Calculated properties

Compound, Space group, Case, measured, Theory, Calculated smallest valence-to-conduction band gap at the same k-point [eV]
MgZn2Te3, P-4m2, -, -, HSE06@PBE, 2.423
Sr2MgTeO6, P4/mmm, -, -, HSE03, 0.560
Hf2BaSrO6, P4/mmm, -, -, HSE06@PBE, 5.465
AgNO2, Imm2, -1.2% [100] uniaxial strain, -, rVV10, 1.581
AlGaAs2, P3m1, 2 GPa, -, PBE, 0.950
Zn2SSe, P3m1, (0001) in-plane biaxial strain of +1.5%, -, PBEsol, 1.459
SnCs2GeBr6, P4/m, -, "SnCs2GeBr6 (alloy, Pm-3m): band gap 1.9 eV (diffuse reflectance)", PBE, 0.266
ZnCu2SiTe4, I-42m, 4 GPa, "ZnCu2SiTe4 (stannite, I-42m) at ambient pressure: band gap 1.47 eV (300 K, direct)", PBEsol, 0.425
NaSi2N3, Cmc21, "uniaxial [010] strain of -2.4%, laterally clamped", -, HSE06, 6.029
Bi4LaMg4Na, P2/m, -, -, HSE06@PBE, 0.805
ScCl3, R-3, (0001) in-plane biaxial strain of +4.5%, -, PBE+D3(BJ), 3.743
Cs2TlBiF6, Fm-3m, -, -, mBJ, 4.255
CsNaF2, R-3m, +1.5% biaxial strain in the (0001) plane, -, HSE06@PBE, 7.431
NbTaO5, Pm, -, -, HSE06@PBE, 4.477
TiZrPt2S8, -, 2D sheet, -, PBE, 0.682
ZnCd2Te3, P3m1, (0001) in-plane biaxial strain of -3.6%, -, LDA, 0.286